DFT results

[SevenNet-l3i5 (machine-learned potential)] Mg4SSeTe2 (space group P4/mmm, No. 123): elastic constant C44 = 28.88 GPa, Poisson's ratio (Hill average) = 0.270, longitudinal speed of sound in a polycrystal = 4.593 km/s, transverse speed of sound in a polycrystal = 2.577 km/s, elastic Debye temperature = 299.3 K
[PBEsol] Si2GeSn (space group P-4m2), -3% uniaxial strain along [001] (remark: without LO-TO splitting): top optical phonon = 372 cm⁻¹
[PBE] InCl3, sheet: energy of formation = -1.16 eV per atom
[PBE+D3(BJ)] ZrSnCl8 (space group P2, No. 3): calculated smallest direct gap = 2.416 eV
[SCAN] 4H-SiC (space group P6_3mc, No. 186), (0001) biaxial strain, ε = +1%: hole mass (harmonic mean over directions) = 0.580 m_e [experiment: unstrained SiC (4H, P63mc): hole mass = 1 m_e (300 K)]
[LAK] HfTiSi2O8 (space group Immm, No. 71): volume = 9.7 Å³ per atom
[PBEsol] ordered Ge0.8Si0.2 (space group Imma, No. 74), (010) biaxial strain, ε = -1.5%: longest distance from Ge to its first shell of neighbours = 2.443 Å, strain normal to the (010) plane = 0.788 %
[LDA] MgPbS2 (space group Pmmn, No. 59): mean electron mass = 0.26 electron masses
[r²SCAN+D3(BJ)] LiOH (space group P4/nmm), +1% biaxial strain in the (001) plane: hole mass (harmonic mean over directions) = 1.853 m_e, energy relative to the unstrained cell = 0.532 meV/atom, mean in-plane stress, positive in tension = 1.044 GPa
[PBE+D3(BJ)] SiPBr (space group Ima2, No. 46), [001] axis strained uniaxially by +1%: longest distance from P to its first shell of neighbours = 2.155 Å, mean transverse strain = -0.417 %
[PBEsol] GeSiCSn (space group Pmm2, No. 25): volume = 18.0 Å³ per atom
[r2SCAN] rhombohedral perovskite CsGeI3: lattice constant a = 8.432 Å, lattice constant c = 10.75 Å, density = 4.413 g/cm³, mean distance to the nearest neighbour = 3.049 Å [experiment: a = 8.358, c = 10.61 Å (293 K, diffraction)]
[PET-MAD-S 1.6 (machine-learned potential)] Ba2CaWS6 (space group I4/m, No. 87): volume = 25.2 Å³ per atom
[PET-MAD-S 1.6+D3(BJ) (machine-learned potential)] GeS2 (space group P4_2/nmc, No. 137), ε_biax = -4.5% in the (001) plane, all other strains zero: energy relative to the unstrained cell = 42.46 meV/atom, mean in-plane stress, positive in tension = -7.480 GPa
[PBEsol] Hg6Si2O7 (space group C2/m), +2% biaxial strain in the (010) plane: volume = 16.9 Å³ per atom [experiment: unstrained Hg6Si2O7 (C2/m): volume = 16.74 Å³/atom (diffraction)]
[MACE-MPA-0 (machine-learned potential)] ordered HgS0.2Te0.8 (space group R3m, No. 160): shear modulus (Hill average) = 13.88 GPa, Young's modulus (Hill average) = 36.99 GPa, elastic constant C11 = 59.31 GPa, elastic constant C12 = 28.13 GPa, elastic constant C13 = 22.49 GPa, elastic constant C33 = 67.00 GPa
[PBEsol] Cs2NiO2 (space group I4/mmm), -1.6% biaxial strain in the (001) plane: net moment = 0.40 μB per atom
[PBE] Ga3PAs2 (space group P3m1, No. 156), applied [0001]–[1-100] shear of +0.75%: mean distance to the nearest neighbour = 2.432 Å, shortest distance from Ga to its first shell of neighbours = 2.387 Å, longest distance from Ga to its first shell of neighbours = 2.487 Å
[SevenNet-l3i5 (machine-learned potential)] MgCdZnTe3 (space group P3m1, No. 156): volume = 33.5 Å³ per atom
[LDA] In2PSb (space group P3m1), -1% biaxial strain in the (0001) plane: lattice constant a = 4.287 Å, lattice constant c = 7.202 Å, density = 5.541 g/cm³, mean distance to the nearest neighbour = 2.591 Å, shortest distance from Sb to its first shell of neighbours = 2.718 Å, longest distance from Sb to its first shell of neighbours = 2.793 Å
[PBEsol] Al4PAs2Sb (space group Pmm2), +2.4% uniaxial strain along [100], other dimensions held (remark: doubtful): mean electronic relative permittivity = 10.28
[LDA] HfMn2 (space group P63/mmc), +2% biaxial strain in the (11-20) plane: density of states within about 0.4 eV of the Fermi level = 1.264 states/eV per atom, energy relative to the unstrained cell = 7.701 meV/atom, mean in-plane stress, positive in tension = 4.596 GPa
[Tersoff (force field)] 2H-Ge, (0001) biaxial strain, ε = +1.2%: volume = 23.1 Å³ per atom [experiment: unstrained Ge (Fd-3m): volume = 22.64 Å³/atom (298 K, diffraction)]
[PBEsol] Nb2CoCuSn2 (space group P3m1, No. 156), [1-100] axis strained uniaxially by +1.5%: volume = 16.4 Å³ per atom